{"formula": "CrCo5", "sg": "Cmmm", "xc": "DFT (r2SCAN)", "remark": "doubtful", "mean atomic volume [Å3/atom]": 11.1}
{"formula": "CaZnSn", "sg": "P63mc", "case": "at 1.5 GPa", "xc": "DFT (PBEsol)", "mean atomic volume [Å3/atom]": 22.2, "lab value": "CaZnSn (P63mc) at ambient pressure: volume = 23.86 Å³/atom (diffraction)"}
{"formula": "Ge3Si7", "sg": "Imm2", "case": "+0.5% [010] uniaxial strain", "xc": "SevenNet-l3i5 (machine-learned potential)", "mean atomic volume [Å3/atom]": 21.4}
{"formula": "La2TeSeS", "sg": "P2/m", "xc": "DFT (LDA)", "mean atomic volume [Å3/atom]": 31.9}
{"formula": "CdTi5", "sg": "P-6m2", "case": "at 10 GPa", "xc": "DFT (r2SCAN)", "mean atomic volume [Å3/atom]": 16.5}
{"formula": "In3As2", "sg": "P-3m1", "xc": "HSE03", "mean atomic volume [Å3/atom]": 26.6}
{"formula": "CaH4O2BrCl", "sg": "Imm2", "xc": "DFT (PBEsol)", "mean atomic volume [Å3/atom]": 17.5}
{"formula": "Sr3PbS4", "sg": "Pmmm", "xc": "DFT (PBEsol)", "mean atomic volume [Å3/atom]": 26.4}
{"formula": "TiPd", "sg": "P4/mmm", "xc": "DFT (PBEsol)", "mean atomic volume [Å3/atom]": 15.3, "lab value": "TiPd (Pm-3m): volume = 16.08 Å³/atom (diffraction)"}
{"formula": "BeHgMg2S4", "sg": "R3m", "xc": "hybrid DFT (HSE06)", "mean atomic volume [Å3/atom]": 21.3}
{"formula": "GaAl5SbAs5", "sg": "P3m1", "xc": "hybrid DFT (HSE06)", "mean atomic volume [Å3/atom]": 24.0}
{"formula": "SrTe", "sg": "P63/mmc", "case": "under an applied pressure of 3 GPa", "xc": "PET-MAD-S 1.6 (machine-learned potential)", "mean atomic volume [Å3/atom]": 35.2}
{"formula": "Cd3S2Se", "sg": "Imm2", "xc": "DFT (PBEsol)", "mean atomic volume [Å3/atom]": 25.8}
{"formula": "YRh2B2C", "sg": "I4/mmm", "xc": "MS2", "mean atomic volume [Å3/atom]": 12.2}
{"formula": "ScHf2Zr2", "sg": "C2/m", "xc": "r²SCAN+rVV10", "mean atomic volume [Å3/atom]": 22.8}
{"formula": "NbZnPt2", "sg": "P4/mmm", "xc": "DFT (LDA)", "mean atomic volume [Å3/atom]": 15.0}
{"formula": "Al4P3Sb", "sg": "Amm2", "case": "-1.2% [100] uniaxial strain", "xc": "DFT (PBEsol)", "mean atomic volume [Å3/atom]": 22.3}
{"formula": "Li2Al2Se3Te", "sg": "C2", "xc": "DFT (r2SCAN)", "mean atomic volume [Å3/atom]": 24.8}
{"formula": "Ga2Al4P3As3", "sg": "Pmm2", "xc": "DFT (PBEsol)", "mean atomic volume [Å3/atom]": 21.5}
{"formula": "SrCaAuSb", "sg": "F-43m", "case": "+0.75% [100] uniaxial strain", "xc": "PET-OMAD-S (machine-learned potential)", "mean atomic volume [Å3/atom]": 27.3}
{"formula": "Sr2TeCl2", "sg": "P-3m1", "xc": "PET-OMat-S+D3(BJ) (machine-learned potential)", "mean atomic volume [Å3/atom]": 31.4}
{"formula": "CoAl", "sg": "P213", "xc": "EAM (force field)", "mean atomic volume [Å3/atom]": 14.0}
{"formula": "Nb3In", "sg": "P63/mmc", "xc": "hybrid DFT (HSE06)", "mean atomic volume [Å3/atom]": 18.8, "lab value": "Nb3In (Pm-3n): volume = 18.64 Å³/atom (diffraction)"}
{"formula": "Ag2BiAsO6", "sg": "C2", "xc": "sX-LDA", "mean atomic volume [Å3/atom]": 13.0}